DFT results

compound; space group; case; experiment; functional; remark; result
YNaPb2S4; P2/m; -; -; PET-MAD-S 1.6 (machine-learned potential); -; "polycrystalline shear modulus in the Voigt-Reuss-Hill approximation 33.18 GPa; modulus of elasticity (Hill average) 83.10 GPa; VRH Poisson's ratio 0.252; polycrystalline longitudinal elastic wave velocity vl 4.248 km/s; speed of sound (shear waves, polycrystal) 2.445 km/s; Debye temperature from elastic constants 278.4 K"
Ti2ZrSnS8; P2/m; -; -; HSE06 hybrid DFT; -; calculated band gap Eg 0.93 eV
Nb3Co2PtSi3; P3m1; -; -; r2SCAN meta-GGA; -; calculated band gap Eg 0.00 eV
Ga4As3N; Pm-3m; -; -; HSE06 hybrid DFT; doubtful: it includes the strain energy of another functional's geometry; E_form 0.33 eV atom⁻¹
Ta3Nb2C5; Immm; -; -; PET-OMat-S (machine-learned potential); -; bulk elastic modulus 304 GPa
LuAgSi; P-62m; -; -; rev-vdW-DF2; -; volume per atom 18.9 Å³/atom
diindium trisulfide; R-3c; uniaxial strain ε = +1.5% along [0001]; -; DFT (PBEsol); -; electron effective mass m* 0.07 m_0
ZnInPTe; R3m; -; -; DFT-LDA; -; E_form -0.24 eV atom⁻¹
Ca4Ni4Al; C2/m; +1.5% biaxial strain in the (010) plane, other dimensions held; -; r²SCAN+rVV10; -; "DOS within ~0.2 eV of EF 0.500 states/eV per atom; strain energy Es 3.704 meV atom⁻¹; ⟨σ∥⟩ (tension positive) 1.859 GPa"
silicon(IV) selenide; I-42d; -; -; r²SCAN+D3(BJ); -; bulk elastic modulus 28 GPa
monoclinic sodium nickel dioxide; -; -1.5% biaxial strain parallel to (001); unstrained NaNiO2 (monoclinic Jahn-Teller distorted layered structure, C2/m): ordered moment = 1 μB (powder, for Ni, neutron diffraction); DFT (PBEsol); -; "DOS within ~0.2 eV of EF 0.260 states/eV per atom; mean Fermi speed 1.405 10⁵ m/s; spin polarization around the Fermi energy 90.05 %; largest atomic spin magnetic moment 0.701 μ_B; strain energy Es 4.365 meV atom⁻¹; ⟨σ∥⟩ (tension positive) -4.565 GPa"
ZnVPO6; Cm; -; -; M06-SX; -; calculated band gap Eg 4.68 eV